First-principles data

DFT (PBEsol) predicts that ordered Ge<sub>0.1</sub>Si<sub>0.9</sub> (R3m) has a formation energy of 0.01 eV/atom.
PET-MAD-S 1.6 (machine-learned potential) predicts that Be<sub>2</sub>CdN<sub>2</sub> (P-3m1) has a G<sub>H</sub> of 81.72 GPa, an E<sub>VRH</sub> of 213.5 GPa, a C<sub>11</sub> of 324.6 GPa, a C<sub>12</sub> of 84.65 GPa, a C<sub>13</sub> of 123.1 GPa and a C<sub>33</sub> of 345.8 GPa.
DFT (PBE) predicts that hexagonal-diamond germanium (remark: without LO-TO splitting) has a top zone-centre optical mode of 276 cm⁻¹. As measured, it has a highest zone-centre phonon of 299 cm⁻¹ (4-layer polytype, powder, Raman).
DFT-LDA gives tausonite (strontium titanate) (at 4 GPa) (remark: doubtful) a reciprocal of the direction-averaged inverse hole effective mass of 1.143 m₀.